Li$_2$CeThSe$_4$ (P2/m) / r²SCAN / volume 25 Å³ per atom
CeRuIn (C2/m) / r²SCAN / volume 23 Å³ per atom
CaPd$_3$B (P2$_1$/m) / r²SCAN / volume 16 Å³ per atom
ordered VW$_{0.25}$Mo$_{0.75}$ (Pmmm) / r²SCAN / volume 14 Å³ per atom
TlAg(SO4)2 (C2/m) / r²SCAN / volume 14 Å³ per atom
Sr$_3$Ni$_2$As$_4$ (C2/m) / r²SCAN / volume 23 Å³ per atom
Cu$_6$TiVSe$_8$ (P-4m2) / r²SCAN / volume 22 Å³ per atom
Ca3Pd2Au2Ge4 (Immm) / r²SCAN / volume 21 Å³ per atom
Zr$_3$InN (Cmcm) / r²SCAN / volume 19 Å³ per atom
In$_2$PoSe$_2$ (I4$_1$md) / r²SCAN+rVV10 / volume 34 Å³ per atom
K$_4$Li$_2$TiGe$_4$O$_{13}$ (P4nc) / r²SCAN / volume 14 Å³ per atom [experimental value: volume = 14.52 Å³/atom (293 K, diffraction)]
hexagonal Rb3Bi (P63/mmc) / r²SCAN+rVV10 / volume 50 Å³ per atom
Y$_4$PdIn$_3$ (P4/mmm) / r²SCAN / volume 25 Å³ per atom
UPdPt$_6$ (P4/mmm) / r²SCAN / volume 16 Å³ per atom
K$_4$SrNp$_3$O$_{12}$ (Im-3m) / r²SCAN+U / volume 16 Å³ per atom
Bi$_3$IrS$_6$ (P2$_1$/m) / r²SCAN+rVV10 / volume 24 Å³ per atom